First-principles data

[PET-OMat-S (machine-learned potential)] FeNiB (Ima2, #46): volume per atom = 8.9 Å3/atom
[PET-OMat-S (machine-learned potential)] Ni4AgCuSn2 (P4/mmm): volume per atom = 14.0 Å3/atom
[DFT-PBEsol] B4 zinc(II) oxide: volume per atom = 11.8 Å3/atom [measured: volume = 11.90 Å³/atom (298 K, diffraction)]
[DFT-PBE] Mn3RuGe4 (R3, #146), under 4 GPa pressure: volume per atom = 13.6 Å3/atom